Calculated properties

| crystal | space group | case | method | remark | result | experiment |
|---|---|---|---|---|---|---|
| YScAl2N4 | Pmm2 | -4.5% uniaxial strain along [100], other dimensions held | GGA-PBEsol | - | conduction-band effective mass 0.32 m_e | - |
| trigonal MgZn7S6Se2 | P3m1 | biaxially strained by +3% in the (0001) plane | GGA-PBEsol | - | atomic volume 21 Å^3/atom | - |
| orthorhombic ZrTaSi2 | Immm | - | GGA-PBEsol | - | atomic volume 16 Å^3/atom | - |
| SrRuO3 | I4/mcm | +1% biaxial strain in the (110) plane | GGA-PBEsol | - | atomic volume 12 Å^3/atom | unstrained SrRuO3 (Pnma): volume 12.08 Å³/atom (diffraction) |
| tetragonal Sr2SO | P4/mmm | - | r²SCAN | doubtful: it includes the strain energy of another functional's geometry | formation energy -2.5 eV/atom | - |
| zinc-blende CdTe | F-43m | - | GGA-PBEsol | - | atomic volume 34 Å^3/atom | volume 34.01 Å³/atom (diffraction) |
| CdI2-type HfSe2 | - | - | PBE+D3(BJ) | - | elastic stiffness c33 46.32 GPa; elastic stiffness c44 14.31 GPa | - |
| orthorhombic VNbO4 | Cmmm | ferromagnetic (001) planes stacked antiferromagnetically | r²SCAN | doubtful: it includes the strain energy of another functional's geometry | energy difference E − EFM (reference initialized as FM) 82.35 meV per V atom | - |
| tetragonal ZnIn2Se4 | I-4 | biaxially strained by +0.75% in the (001) plane | GGA-PBEsol | - | lowest ω_opt(Γ) (< 0 if imaginary) 65.20 cm^-1 | - |
| θ-Al2O3 | - | - | PET-OMat-S+D3(BJ) (machine-learned potential) | - | lowest ω_opt(Γ) (< 0 if imaginary) 203.9 cm^-1 | - |
| Ni6AlBi | Pmm2 | - | GGA-PBE | - | formation energy -0.1 eV/atom | - |
| CuPSe2 | R3m | - | GGA-PBEsol | doubtful: it includes the strain energy of another functional's geometry | formation energy 0.0 eV/atom | - |
| tetragonal Ga2S2Te | I4_1md | biaxially strained by +1.2% in the (001) plane | SevenNet-l3i5 (machine-learned potential) | - | atomic volume 28 Å^3/atom | - |
| tetragonal SrZrO2Br2 | P4mm | - | PBE+D3(BJ) | - | atomic volume 20 Å^3/atom | - |
| tetragonal RhCuAl4 | P4/mmm | - | GGA-PBE | doubtful: it includes the strain energy of another functional's geometry | formation energy -0.3 eV/atom | - |
| trigonal CdHgS2 | P3m1 | - | GGA-PBEsol | without LO-TO splitting | highest phonon wavenumber at q = 0 (without LO–TO splitting) 291 cm^-1 | - |
| tetragonal SiSn | I-4m2 | under 6 GPa pressure | r²SCAN | - | atomic volume 20 Å^3/atom | - |
| ε-FeSi | P213 | - | GW (G0W0@PBE) | doubtful: the step to a band edge, which was taken from another method's bands, may not hold here | theoretical direct gap Eg,dir 0.220 eV | smallest direct gap 0.08 eV (single crystal, 4.2 K, infrared reflectivity and THz spectroscopy) |
| Al3P2As | P3m1 | -0.5% uniaxial strain along [0001] | GGA-PBE | without LO-TO splitting | highest phonon wavenumber at q = 0 (without LO–TO splitting) 457 cm^-1 | - |
| rhombohedral KLiTa2O6 | R32 | - | GGA-PBEsol | - | atomic volume 12 Å^3/atom | - |
| Ga3AlP3Sb | P3m1 | - | LDA | - | bulk modulus B0 74 GPa | - |
| orthorhombic HfNbSi2 | Pmmm | - | GGA-PBEsol | - | formation energy -0.5 eV/atom | - |
| trigonal LaYO3 | P3m1 | +0.75% uniaxial deformation along [0001] | GGA-PBEsol | - | lowest ω_opt(Γ) (< 0 if imaginary) 118.2 cm^-1 | - |
| Ga2S3 | R-3c | on the lattice of In2S3 | GGA-PBE | - | lowest ω_opt(Γ) (< 0 if imaginary) -65.16 cm^-1 | - |
| rhombohedral GeSc2TiO6 | R3 | biaxially strained by +1% in the (0001) plane | PBE+U | - | theoretical bandgap 1.9 eV | - |
| Cd4SSe2Te | Pm | +2.25% biaxial strain in the (010) plane, other dimensions held | GGA-PBEsol | - | average of the two in-plane principal stresses (tension taken as positive) 2.304 GPa | - |
| Zr2SSe3 | - | two-dimensional crystal | LDA | - | valence band maximum below the vacuum level 6.6 eV | - |
| zincblende GaSb | F-43m | - | rSCAN | - | atomic volume 29 Å^3/atom | - |
| Sc6SSe4Te4 | - | two-dimensional crystal | GGA-PBEsol | doubtful | valence band maximum below the vacuum level 5.3 eV | - |
| tetragonal Ba3Zr2TiO9 | P4/mmm | -0.5% uniaxial deformation along [110] | HSE | - | theoretical bandgap 3.3 eV | - |
| trigonal CaAl2Si2 | P-3m1 | biaxially strained by +1% in the (0001) plane | r²SCAN | without LO-TO splitting | highest phonon wavenumber at q = 0 (without LO–TO splitting) 374 cm^-1 | - |
| orthorhombic CdMgZn2Se2Te2 | Cmm2 | - | r²SCAN | - | conduction-band effective mass 0.14 m_e | - |